Computed values

Crystal  Space group  Case  Theory  Remark  Result  expt.
orthorhombic gadolinium scandate  Pnma  -  r2SCAN  -  E_coh 7.10 eV per atom  -
orthorhombic Ba3Ho2P4S16  Pbcn  -  PBE  -  formation energy from the elements -1.2 eV per atom  -
YBCO (Ba2YCu3O7)  -  -  HSEsol, Reuss's bound, as under hydrostatic pressure  -  K_0 125 GPa  bulk modulus = 106 GPa (powder, 0 K, ultrasonic pulse-echo)
trigonal lead germanate  P3  -  RPBE  -  formation energy from the elements -1.3 eV per atom  -
tetragonal yttrium nickel borocarbide  I4/mmm  -  vdW-DF3-opt2  -  longitudinal sound speed 6.88 km/s; transverse speed of sound 3.51 km/s; Debye temp. 526 K  Debye temperature = 525 K (300 K, from elastic constants, RVS)
GdPd3  Pm-3m  -  PBE  in its own antiferromagnetic order  net spin moment 0.0 Bohr magnetons per atom  saturation moment per atom = 1.75 μB (cubic AuCu3 type, 1.8 K, isothermal magnetisation)
monoclinic cesium carbonate  P21/c  -  PET-OMATPES (a learned potential that was trained on r2SCAN), at its own relaxed structure and not DFT's  -  volume per atom 21 Å3/atom  volume = 21.21 Å³/atom (diffraction)
trigonal In2S6Zn3  P3m1  using the r2SCAN-rVV10 relaxed structure  GLLB-SC  -  computed E_g (direct) 0.71 eV  band gap = 2.8 eV (optical absorption)
xenotime thulium phosphate  -  -  HSE06+D3  the highest polar mode's  TO phonon wavenumber at the Brillouin zone centre 1099 cm-1  -
Na2ZnGe2Se6  I4/mcm  on the r2SCAN+rVV10 structure  an optimally tuned hybrid with spin-orbit coupling  -  computed E_g (direct) 3.06 eV  -
spinel manganese thiochromite  Fd-3m  -  r2SCAN0  -  formation energy from the elements -1.3 eV per atom  -
perovskite barium zirconium sulfide  -  -  HSE06  -  formation energy from the elements -2.0 eV per atom  -
Ti2InC  P63/mmc  -  vdW-DF2  -  isotropic modulus of rigidity 81.7 GPa; polycrystalline Young's modulus E 196 GPa; Poisson coefficient ν in the isotropic approximation 0.200; elastic stiffness c11 242 GPa; elastic stiffness c12 56.6 GPa; elastic stiffness c13 44.8 GPa  -
CeRu4P12  Im-3  -  AM05  -  volume per atom 15 Å3/atom  -
olivine S4Tm2Zn  -  -  HSE06  4f levels left out  computed band-gap energy 3.4 eV  band gap = 3.6 eV (olivine type)
TmAu2  I4/mmm  -  B3LYP  -  lattice parameter along the a axis 3.748 Å; c-axis lattice parameter 9.043 Å  a = 3.644, c = 8.896 Å (diffraction)
LiO4Ti2 spinel  -  -  r2SCAN+D4  -  longitudinal sound speed 7.99 km/s; transverse speed of sound 4.45 km/s; Debye temp. 671 K  Debye temperature = 700 K (normal spinel, ceramic, 0 K, calorimetric, heat-pulse calorimetry)
α-AgGaO2  R-3m  -  optB86b-vdW  -  K_0 148 GPa  bulk modulus = 172 GPa (delafossite, powder, high-pressure X-ray diffraction)
hexagonal AgGdGe  P-62m  -  rev-vdW-DF2  -  longitudinal sound speed 4.09 km/s; transverse speed of sound 2.34 km/s; Debye temp. 280 K  -
NaVSi2O6  C2/c  -  HSE06  -  lattice parameter along the a axis 9.669 Å; b lattice parameter 8.724 Å; c-axis lattice parameter 5.313 Å; beta 106.95 degrees  a = 9.634, b = 8.741, c = 5.296 Å (on the paper's own axes)
orthorhombic heptachromium tricarbide  Pnma  -  revTPSS  -  volume per atom 9 Å3/atom  volume = 9.63 Å³/atom (diffraction)
Cd4P2I3  Pbca  -  r2SCANh  -  computed band-gap energy 2.5 eV  -
tetragonal AuLaSb2  P4/nmm  -  PBE0  -  formation energy from the elements -0.9 eV per atom  -
monoclinic B6Ba2H4O13  P21  -  optB86b-vdW  -  lattice parameter along the a axis 6.820 Å; b lattice parameter 8.729 Å; c-axis lattice parameter 8.437 Å; beta 100.73 degrees  -
tetragonal cobalt antimonate  P42/mnm  -  HSE06  -  spin moment at the Co site 2.63 Bohr magnetons  ordered moment = 3.3 μB (for Co, give or take 0.2, extrapolated to 0 K, by neutron diffraction)
rhombohedral cesium germanium chloride  -  -  PBE0  -  lattice parameter along the a axis 7.806 Å; c-axis lattice parameter 9.658 Å  -
KLuW2O8  C2/c  -  optB86b-vdW  -  formation energy from the elements -2.7 eV per atom  -
wolframite-type magnesium tungstate  -  -  vdW-DF2  -  computed E_g (direct) 3.17 eV  band gap = 4.06 eV (wolframite, monoclinic)
chalcopyrite silver indium sulfide  -  -  HSEsol  -  lattice parameter along the a axis 5.830 Å; c-axis lattice parameter 11.228 Å  a = 5.828, c = 11.19 Å (chalcopyrite, L.T., 298 K)
cubic platinum diarsenide  Pa-3  -  r2SCAN, Reuss's bound at 300 K  -  K_0 148 GPa  bulk modulus = 220 GPa (high-pressure equation of state)
ThMn12-type titanium beryllide  -  -  r2SCAN  -  isotropic modulus of rigidity 144 GPa; polycrystalline Young's modulus E 315 GPa; Poisson coefficient ν in the isotropic approximation 0.0927; elastic stiffness c11 370 GPa; elastic stiffness c12 -5.8 GPa; elastic stiffness c13 31.3 GPa  shear modulus = 128 GPa (D2b), Young's modulus = 282 GPa (D2b), Poisson's ratio = 0.099 (D2b)
orthorhombic Ba3Gd2P4S16  Pbcn  -  RPBE  -  volume per atom 28 Å3/atom  volume = 24.87 Å³/atom (293 K, diffraction)